First-principles data

compound	symmetry	case	measured	method	result
cubic In3Np	Pm-3m	-	-	LDA	calculated energy gap 0.00 eV
orthorhombic NbPt	Pnma	at the lattice parameters of NbCo	unstrained NbPt (phase not stated): band gap = 0 eV (a metal, no gap)	HSE06	calculated energy gap 0.00 eV
tetragonal CdPbSeTe	P-4m2	at the lattice parameters of HgCdSeTe	-	PBEsol	calculated energy gap 0.23 eV
rhombohedral C5Mo2Ti2W	R3m	-2.4% (0001) biaxial strain	-	r2SCAN	density of states N(E) averaged over approximately E_F ± 0.2 eV 0.427 states/eV per atom; E_strain 21.72 meV per atom; average in-plane stress (tensile positive) -14.40 GPa
trigonal Hf3S5Se3Zr	P3m1	-	-	HSE06+D3(BJ)	calculated energy gap 0.77 eV
hexagonal MoReS4	P-6m2	-	-	rev-vdW-DF2	atomic volume 17.7 Å³/atom
monoclinic ordered GaSe0.5S0.5	P2/m	+1% strain applied along the [010] axis	-	AK13	effective mass of electrons 0.48 m_e
tetragonal Co10Cu2MoW3	P4/mmm	-	-	r2SCAN	density of states N(E) averaged over approximately E_F ± 0.4 eV 0.700 states/eV per atom; degree of spin polarisation around E_F -21.11 %; largest on-site spin moment 1.610 μ_B
monoclinic Mo2PtReSe8	P2/m	-	-	r²SCAN+rVV10	density of states N(E) averaged over approximately E_F ± 0.4 eV 0.623 states/eV per atom
hexagonal Ba2NiSi3	P-62m	-	-	r2SCAN	E_f -0.56 eV/atom
MoCoGaC	P-3m1	-	-	PBEsol	single-crystal elastic constant C33 328.6 GPa; single-crystal elastic constant C44 105.4 GPa; ν_VRH 0.295; polycrystalline longitudinal sound velocity 6.276 km/s; polycrystalline transverse sound velocity 3.386 km/s; θ_D from elastic constants 497.6 K
MnSn2	I4/mcm	+1.6% uniaxial strain along [001]	unstrained MnSn2 (I4/mcm): volume = 20.13 Å³/atom (diffraction)	SevenNet-l3i5 (machine-learned potential)	atomic volume 20.0 Å³/atom
monoclinic F6HPd	C2/m	+1.5% (001) biaxial strain	-	PBEsol+DMFT	maximum PM-phase persistent d-shell moment 0.581 μ_B; largest instantaneous d-shell magnetic moment 1.328 μ_B
COS	R3m	-	-	rVV10	atomic volume 20.2 Å³/atom
tetragonal Cu8Sn	I4/mmm	-	-	PBEsol	E_f 0.01 eV/atom
orthorhombic Ce2FeGe4	Amm2	-1% strain applied along the [100] axis	-	r2SCAN	magnetization M 0.30 μB per atom